r2SCAN gives Sc<sub>3</sub>Ag<sub>3</sub>VSe<sub>8</sub> (space group R-3m) a magnetic moment per atom of 0.1 μB per atom.
MACE-MPA-0 (machine-learned potential) gives Nb<sub>2</sub>Fe<sub>2</sub>In (space group P4/mbm) (remark: without LO-TO splitting) a highest Γ-point phonon frequency of 175 cm-1.
SevenNet-0 (machine-learned potential) gives Pb<sub>2</sub>CdSTe<sub>2</sub> (space group I4/mmm) a min. optical phonon freq. at Γ (imag. as negative) of -110.3 cm-1.
HSE06 predicts that Ba<sub>5</sub>In (space group P4/mmm) has an electronic DOS in a window of about ±0.2 eV centered on the Fermi energy of 0.990 states/eV per atom.
PBEsol predicts that HfMnSe<sub>4</sub> (space group C2/m) has a theoretical bandgap energy of 0.0 eV.
DD-PBE0 predicts that cubic KNbO<sub>3</sub> (+3% strain applied along the [001] axis) has a theoretical bandgap energy of 2.6 eV.
optB86b-vdW gives SrMgYTaO<sub>6</sub> (space group F-43m) a harmonic average of the effective mass of holes over crystal directions of 1.150 mₑ.
LDA predicts that Sn3SiS4Se4 (space group P2/m) (on the lattice of Sn3GeS4Se4) has a theoretical bandgap energy of 0.5 eV.
HSE06 gives Nb8In (space group I4/mmm) a theoretical bandgap energy of 0.0 eV.
r2SCAN predicts that SrMgO4 (space group C2) has an electron band mass of 1.48 mₑ.
r2SCAN gives AlSn (space group P-6m2) (lattice parameters set to InSn values) an electronic DOS in a window of about ±0.2 eV centered on the Fermi energy of 0.482 states/eV per atom.
rVV10 predicts that C<sub>6</sub>H<sub>12</sub>N<sub>2</sub>S<sub>4</sub> (space group P-1) (under 1 GPa) (remark: without LO-TO splitting) has a highest Γ-point phonon frequency of 3127 cm-1.
HSE06 predicts that K2InH5 (space group P4/mmm) has a theoretical bandgap energy of 2.2 eV.
r2SCAN+D3(BJ) predicts that SeF<sub>6</sub> (space group Im-3m) (under 6 GPa) has a stiffness matrix element C11 of 163.9 GPa, a stiffness matrix element C12 of 12.94 GPa and a stiffness matrix element C44 of -6.84 GPa.
OFR2 gives MgAg<sub>2</sub>SiTeSe<sub>3</sub> (space group Cm) an enthalpy of formation of -0.4 eV atom⁻¹.
PET-OMAD-S (machine-learned potential) predicts that Ta<sub>2</sub>NbW<sub>2</sub>Al<sub>4</sub> (space group C2/m) has a volume per atom of 16 Å3/atom.
HSE06 predicts that ZrSnTe<sub>4</sub> (space group Cmc2<sub>1</sub>) has a theoretical direct gap E<sub>g</sub>,dir of 0.701 eV.
PET-OMat-S (machine-learned potential) gives Ga<sub>2</sub>AlTe<sub>4</sub> (space group P1) an enthalpy of formation of -0.3 eV atom⁻¹.
vdW-DF gives Hf<sub>2</sub>SnGeO<sub>8</sub> (space group Cmmm) a theoretical bandgap energy of 1.4 eV.
vdW-DF2 gives BaSr<sub>2</sub>Mg<sub>3</sub>O<sub>6</sub> (space group C2) a harmonic average of the effective mass of holes over crystal directions of 2.901 mₑ.
r2SCAN-L predicts that Fe<sub>2</sub>Pd<sub>3</sub>Ni (space group C2/m) has an electronic DOS in a window of about ±0.2 eV centered on the Fermi energy of 0.861 states/eV per atom, a spin polarization near E<sub>F</sub> of -69.52 % and a largest local magnetic moment (spin contribution) of 3.088 Bohr magnetons.
r2SCAN predicts that MnFePdNi<sub>9</sub> (space group P4mm) has an electronic DOS in a window of about ±0.4 eV centered on the Fermi energy of 0.789 states/eV per atom, a spin polarization near E<sub>F</sub> of -58.75 % and a largest local magnetic moment (spin contribution) of 3.601 Bohr magnetons.
HSE06 predicts that In<sub>4</sub>CuO<sub>7</sub> (space group C2/m) (under 16 GPa) has an electronic DOS in a window of about ±0.4 eV centered on the Fermi energy of 0.044 states/eV per atom.
r2SCAN gives YRuZn<sub>4</sub> (space group F-43m) an enthalpy of formation of -0.3 eV atom⁻¹.
DD-RSH-CAM gives Ba<sub>2</sub>Cu<sub>2</sub>Cd<sub>2</sub>S<sub>5</sub> (space group C2/m) a theoretical bandgap energy of 2.7 eV. Measurements on Ba2Cu2Cd2S5 (C2/m) find a band gap of 2.21 eV (UV-vis diffuse reflectance).
PBEsol gives Fe6Ga2N (space group P4/mmm) (+0.8% biaxial strain in the (001) plane) a unit cell dimension a of 3.733 Å, a c-axis lattice parameter of 6.967 Å, a density of 8.356 g/cm³, an average nearest-neighbor distance ⟨d<sub>NN</sub>⟩ of 2.151 Å, a shortest Ga–neighbor distance in the first coordination shell of 2.537 Å and a longest Ga–neighbour distance in the first coordination sphere of 2.642 Å.
PBEsol+SOC gives Mn2CoNi3 (space group Cmmm) an electronic DOS in a window of about ±0.2 eV centered on the Fermi energy of 1.204 states/eV per atom, a largest local magnetic moment (spin contribution) of 2.730 Bohr magnetons and a maximum absolute local orbital moment of 0.049 Bohr magnetons.
r2SCAN gives AuBGeS<sub>4</sub> (space group I-4) an enthalpy of formation of -0.3 eV atom⁻¹.
r2SCAN predicts that hexagonal ZnTe (space group P6<sub>3</sub>mc) (+3% (11-20) biaxial strain) has a volume per atom of 30 Å3/atom. As measured, unstrained ZnTe (P63mc) has a volume of 27.59 Å³/atom (diffraction).
PBEsol predicts that RbSiTe<sub>2</sub> (space group I4/mcm) has an enthalpy of formation of -0.4 eV atom⁻¹.
DD-r2SCANH gives C<sub>7</sub>H<sub>9</sub>NO<sub>2</sub>S (space group P1) (under 2 GPa) a theoretical bandgap energy of 6.5 eV.
vdW-DF-cx predicts that MnIr<sub>2</sub>Sn<sub>4</sub> (space group R-3m) (remark: not the ground state) has a volume per atom of 19 Å3/atom.